Calculated properties

ordered Nb₀.₅Ta₀.₅W in P2/m, ε_biax = -0.8% in the (001) plane | r²SCAN | density of states within about 0.2 eV of the Fermi level 0.706 states/eV per atom | mean Fermi velocity 5.668 10⁵ m/s | mean in-plane stress, positive in tension -2.041 GPa
LiCrTe₂ in P3̄m1 | rSCAN | largest spin moment on one atom 3.268 μB; vs observed: ordered moment 3.09 μB (for Cr, 1.8 K, neutron powder diffraction)
InGaAl₂N₄ in P3m1, +1% uniaxial strain parallel to [11̄00] | HSE06@PBE | calculated band gap 2.39 eV
gallium antimonide-I, ε_biax = +2% in the (001) plane | GGA-PBE | energy relative to the unstrained cell 5.161 meV/atom | mean in-plane stress, positive in tension 1.417 GPa
hcp Y in P63/mmc | CHGNet 0.3.0 (machine-learned potential) | lowest optical phonon at the zone centre (negative if imaginary) 46.48 cm⁻¹
NiAl6 in Cmcm | MACE-MPA-0 (machine-learned potential) | volume 15.3 Å³/atom
SnGe in Imm2, -1% biaxial strain in the (010) plane | r²SCAN (remark: doubtful) | density of states within about 0.2 eV of the Fermi level 0.066 states/eV per atom
cubic perovskite sodium tantalate | r²SCAN | calculated smallest direct gap 3.543 eV; vs observed: NaTaO3 (orthorhombic perovskite, Pnma): band gap 4.0 eV
alpha-quartz silica in P3₁21 | GGA-PBE | volume 13.4 Å³/atom; vs observed: volume 12.62 Å³/atom (diffraction)
Ga₄TeSe₂S in P3m1 | HSE | calculated band gap 1.36 eV
ordered Hf₀.₂₅Ti₀.₇₅O₂ in Cm, ε_biax = -1% in the (100) plane | PW91 (remark: doubtful) | mean electron effective mass 2.18 m_e
ZnNi2O4 in Imma, -0.75% uniaxial strain along [100] | GGA-PBE | density of states within about 0.4 eV of the Fermi level 0.557 states/eV per atom | spin polarisation near the Fermi level -0.20 % | largest spin moment on one atom 0.787 μB | energy relative to the unstrained cell 4.273 meV/atom | uniaxial stress, positive in tension -0.495 GPa
Li₄AuCuSb₂ in R3m, ε_biax = +3% in the (0001) plane | PET-OMat-S (machine-learned potential) | lowest optical phonon at the zone centre (negative if imaginary) 30.19 cm⁻¹
Sr₂ZrTiO₆ in P4/mmm | GGA-PBEsol (remark: doubtful) | hole mass (harmonic mean over directions) 1.342 m_e
TiSiC₂ in R3m, ε_biax = +2% in the (0001) plane, all other strains zero | r²SCAN | static dielectric constant 18.2
CaPbSn₂O₆ in P4/mmm, same cell size and shape as CaPbTi₂O₆ | GGA-PBEsol | mean distance to the nearest neighbour 2.099 Å | mean distance from the Sn site to its 6 nearest neighbours 1.943 Å
AsMn₂SbO₆ in R3m, ε_biax = -3% in the (0001) plane | GGA-PBEsol | density of states within about 0.2 eV of the Fermi level 0.135 states/eV per atom | spin polarisation near the Fermi level 100 % | largest spin moment on one atom 3.671 μB
SrLa in R3̄m | GGA-PBEsol | formation energy 0.16 eV/atom
SnPt₃Se₈ in C2/m, ε_biax = -1% in the (100) plane | PBE+D3(BJ) | volume 21.0 Å³/atom
SnGeBi₂Te₅ in P1, P1-ordered, unlike-pair fraction 44% | GGA-PBEsol | volume 32.2 Å³/atom
WMo₂ in P3̄m1 | SCAN | volume 15.5 Å³/atom
Cs₂TiCl₆ (cesium hexachlorotitanate) in Fm3̄m, at p = 6 GPa | GGA-PBEsol | calculated band gap 2.08 eV; vs observed: Cs2TiCl6 (Fm-3m): optical gap 2.54 eV (film, optical absorption onset)
SrPbTi₂O₆ in P4mm | GGA-PBEsol | volume 12.0 Å³/atom
Fe₂PBi in P6̄m2, at p = 2.5 GPa | GGA-PBE (remark: doubtful) | volume 15.4 Å³/atom